Simulation summary

At the r2SCAN level, TiIrSi2 in No. 31 shows a calculated band gap of 0.00 eV. At the HSE06+D3(BJ) level, SiGeS4 in No. 88 shows a calculated band gap of 2.28 eV. According to HSE06, Tl3TeCl in No. 12 has a calculated band gap of 0.86 eV. According to AM05, Ca2Cd2AsS2Cl in No. 44 has a calculated band gap of 0.45 eV. According to DD-r2SCANH, MgCdSTe in No. 160 (-1% biaxial strain in the (0001) plane) has a calculated band gap of 1.97 eV. At the HSE12 level, Hg3Cd3SeTe5 in No. 156 shows a calculated band gap of 0.43 eV. At the HSE12 level, NbAuAl in No. 194 shows a calculated band gap of 0.00 eV. According to M06-SX, AlGa2AsO7 in No. 8 has a calculated band gap of 5.65 eV. At the HSE06 level, Rb3NbSeTe3 in No. 160 shows a calculated band gap of 1.91 eV. According to GLLB-SC, CsCuCl2 in R-3m has a calculated band gap of 7.06 eV. At the DD-RSH-CAM+SOC level, Ga4Al4TeSe7 in No. 156 (+1% uniaxial strain along [11-20]) shows a calculated band gap of 1.31 eV. According to HISS, Y2Ag3 in I4/mmm (on the lattice of Sc2Ag3) has a calculated band gap of 0.00 eV. At the r2SCAN0 level, K3H2Br in No. 164 shows a calculated band gap of 5.69 eV. At the DD-r2SCANH level, Na2HfI6 in R-3 shows a calculated band gap of 4.03 eV. According to HSE06, defect chalcopyrite CdGa2Se4 in I-4 has a calculated band gap of 2.40 eV. Measurements on CdGa2Se4 (I-4) find a band gap of 2.43 eV (single crystal, photoelectric measurements). At the PBEsol level, Ag3VTe4 in P-43m (-1% biaxial strain in the (110) plane) shows a calculated band gap of 0.45 eV. According to HSE06, BaMg2P2O8 in P-3 has a calculated band gap of 6.68 eV. According to HSE06, Heusler ZrPd2Al in No. 225 (+1% biaxial strain in the (001) plane) has a calculated band gap of 0.00 eV. In experiments on unstrained ZrPd2Al (Heusler, Fm-3m), the band gap is 0 eV (a metal, no gap). According to r2SCAN, CaPdAu6 in No. 139 has a calculated band gap of 0.00 eV. According to optB88-vdW, MoO3-II in P21/m (+1.5% uniaxial strain along [001]) has a calculated band gap of 1.74 eV. In the lab, unstrained MoO3 (Pnma) shows an optical gap of 3.05 eV. According to DSH, davemaoite (monocalcium silicate) in No. 221 (+2% uniaxial strain along [001], other dimensions held) has a calculated band gap of 6.92 eV. At the PBE0-1/3 level, Mg2ZnN2 in I4/mmm shows a calculated band gap of 2.61 eV. According to PBEsol+D3, InAlAsSb in No. 25 (remark: doubtful: the gap is so narrow that the bands may be crossed or inverted) has a calculated band gap of 0.11 eV. According to HISS, orthorhombic lanthanum gallium oxide in No. 62 has a calculated band gap of 6.47 eV. Experiment gives LaGaO3 (Pnma) a band gap of 4.4 eV. At the r2SCANh level, Al2BP3 in No. 119 (+6.75% shear strain between [001] and [110]) shows a calculated band gap of 1.38 eV. At the HSE06 level, Ba4SnSiSe8 in No. 6 shows a calculated band gap of 2.55 eV. According to HSE06, post-perovskite magnesium metagermanate has a calculated band gap of 4.80 eV. When MgGeO3 (Pbca) is measured, the optical gap is 5.68 eV (polycrystal, 295 K, diffuse reflectance). At the rVV10 level, β-diarsenic tritelluride in No. 166 (-1.6% biaxial strain in the (0001) plane) shows a calculated band gap of 0.18 eV. In experiments on unstrained As2Te3 (monoclinic, C2/m), the band gap is 1.0 eV (0 K). According to LDA, V6ZnSb in Pm-3 has a calculated band gap of 0.00 eV. According to LDA, Zr3S2 in No. 139 has a calculated band gap of 0.00 eV. According to MN15-L, Pb5SSe3Te in I4mm has a calculated band gap of 0.62 eV. At the evGW0@r2SCAN level, GaAl5PAs5 in No. 156 (-2.4% biaxial strain in the (0001) plane) shows a calculated band gap of 2.00 eV.